First-principles data

[GW (G0W0 from r²SCAN)] WSeS (P-6m2, hexagonal): calculated band gap = 1.18 eV [measured: WSeS (P3m1): optical gap = 1.84 eV (film, 1 layer, photoluminescence band centre)]
[DFT (r2SCAN)] Sc2Ir3ZnSi4 (P-4m2, tetragonal): closest Ir–Si contact distance = 2.32 Å, closest Zn–Si contact distance = 2.44 Å, closest Sc–Si contact distance = 2.98 Å